Simulation summary

WMo3Se3Te5 in Pm, +3% biaxial strain in the (001) plane, other dimensions held | PBE+D3(BJ) | density of states within about 0.4 eV of the Fermi level 0.355 states/eV per atom | energy relative to the unstrained cell 23.37 meV/atom | mean in-plane stress, positive in tension 5.268 GPa
Re3S4Se2, sheet | revPBE (remark: doubtful) | work function 3.94 eV
cubic double perovskite Sr2ZnWO6, 8 GPa | PBE | lattice constant a 7.904 Å | density 7.000 g/cm³ | mean distance to the nearest neighbour 2.103 Å | shortest distance from O to its first shell of neighbours 1.914 Å | longest distance from O to its first shell of neighbours 2.038 Å | change in volume -5.057 % [experiment: Sr2ZnWO6 (Fm-3m) at ambient pressure: a = 7.956 Å (diffraction)]
NaAgZnO2 in I4mm, at 7.5 GPa | RPBE | density of states within about 0.2 eV of the Fermi level 0.110 states/eV per atom